Computed values

According to RPBE, rhombohedral SnN3 (R-3m) has a cell volume per atom of 11.8 Å3/atom.

According to PBEsol on HSE06 bands + spin-orbit coupling, w-BN (P63mc) has a one-third of the trace of the electron mobility tensor at 300 K of 2480 cm² V⁻¹ s⁻¹, an electron mobility in the ab plane at 300 K of 2273 cm² V⁻¹ s⁻¹, a c-axis electron mobility μ_n (300 K) of 2894 cm² V⁻¹ s⁻¹, a hole mobility μ_h at 300 K (averaged over directions) of 491.8 cm² V⁻¹ s⁻¹, a basal-plane μ_p at 300 K of 554.7 cm² V⁻¹ s⁻¹ and a c-axis μ_p at 300 K of 366.0 cm² V⁻¹ s⁻¹. In experiments on BN (cubic, F-43m), the electron mobility is 200 cm²/(V s) (300 K), the hole mobility is 500 cm²/(V s) (300 K, p-type, acceptor concentration 5e18 cm-3) and the hole mobility is 500 cm²/(V s) (5e+18 carriers per cm³, Hall mobility, p-type). In experiments on BN (zincblende, F-43m), the electron mobility is 200 cm²/(V s) (n-type, highest achieved, donor density 6e16 cm-3).

At the DFT (PBEsol) level, tetragonal CaMo2As2 (I4/mmm) (remark: doubtful: the cell is unstable against strain in DFT) shows an elastic constant C11 of 88.86 GPa, an elastic constant C12 of 147.2 GPa, an elastic constant C13 of 74.69 GPa, an elastic constant C33 of 108.3 GPa and an elastic constant C44 of -10.04 GPa.

According to PBE+D3(BJ), Sr2TeS (P4/mmm) (remark: doubtful: it includes the strain energy of another functional's geometry) has a formation energy referenced to the Fm-3m phases of SrS and SrTe of 90.26 meV per atom.

According to LDA (VWN), trigonal ScGaAlN3 (P3m1) (using the ScInAlN3 cell parameters) has a calculated bandgap of 1.26 eV.

At the DFT (PBEsol) level, wurtzite zinc telluride (ε_biax = -3.6% in the (0001) plane) shows an a of 4.126 angstrom, a c of 7.194 angstrom, a mass per unit volume of 6.042 g/cm3, an average nearest-neighbor distance of 2.578 angstrom, a smallest first-neighbour distance of tellurium of 2.578 angstrom and a maximum distance from Te to its first-shell neighbors of 2.612 angstrom. In the lab, unstrained ZnTe (P63mc) shows a = 4.27, c = 6.99 Å (diffraction). In the lab, unstrained ZnTe (zincblende, F-43m) shows a density of 5.72 g/cm³ (300 K).

At the r2SCAN meta-GGA level, LiInSi (F-43m) shows a cell volume per atom of 20.2 Å3/atom.

At the SCAN level, cubic HfNiGe (F-43m) shows a bulk elastic modulus of 165 GPa.